[optB88-vdW] Ir2CuAl4 in No. 166, +1.5% biaxial strain in the (0001) plane: D(E) averaged from about 0.2 eV below to about 0.2 eV above E_F = 0.244 states/eV per atom
[DFT (LDA)] CoRu in No. 164: D(E) averaged from about 0.4 eV below to about 0.4 eV above E_F = 1.745 states/eV per atom, near-E_F spin polarization = -29.89 %, highest spin moment of any atom = 1.097 μB
[DFT-r2SCAN] Sc3VN4 in P2/c: total magnetic moment per atom = 0.00 μB/atom
[DFT-r2SCAN] Ni7PdIn4 in No. 187: D(E) averaged from about 0.4 eV below to about 0.4 eV above E_F = 0.784 states/eV per atom
[DFT (LDA)] LaRuIrAsP in No. 21 (remark: doubtful: it includes the strain energy of another functional's geometry): relative energy vs. C2221 ordering = 7.437 meV atom⁻¹
[GW (G0W0 from PBE)] S (sulphur) in No. 154, at 1 GPa: theoretical minimum direct band gap = 3.481 eV
[LAK] In5GaAs3Sb3 in No. 25 (remark: doubtful): k (589 nm) = 0.844
[revPBE0] ordered In0.4Ga0.6As in No. 44, +2% biaxial strain in the (001) plane: theoretical bandgap energy = 1.11 eV; vs measured: In0.4Ga0.6As (alloy, F-43m): band gap 0.9 eV (polycrystal, direct, n-type, extrapolated to 0 K, optical absorption)
[DFT-r2SCAN] Mo7Al in No. 225 (remark: doubtful): D(E) averaged from about 0.2 eV below to about 0.2 eV above E_F = 0.934 states/eV per atom
[SCAN] CuAlTiSe4 in No. 82: average volume per atom = 24.1 Å³ per atom
[DFT (LDA)] Ti2CoMg in No. 216: total magnetic moment per atom = 0.00 μB/atom
[SevenNet-0+D3(BJ) (machine-learned potential)] thiogallate-type cadmium aluminum selenide, +1.6% biaxial strain in the (001) plane: average volume per atom = 25.5 Å³ per atom; vs measured: unstrained CdAl2Se4 (I-4): volume 25.20 Å³/atom (diffraction)
[DFT-PBEsol] Ag4MoTe4 in No. 121: D(E) averaged from about 0.2 eV below to about 0.2 eV above E_F = 0.416 states/eV per atom, near-E_F spin polarization = 94.74 %, highest spin moment of any atom = 1.589 μB
[M11] C18H16O4S2 in No. 14, at 4 GPa: theoretical bandgap energy = 8.04 eV
[SevenNet-0+D3(BJ) (machine-learned potential)] Sr2NiSeO6 in No. 87 (remark: not the ground state): average volume per atom = 11.8 Å³ per atom
[WC] MgWMn2B4 in No. 47: D(E) averaged from about 0.2 eV below to about 0.2 eV above E_F = 0.520 states/eV per atom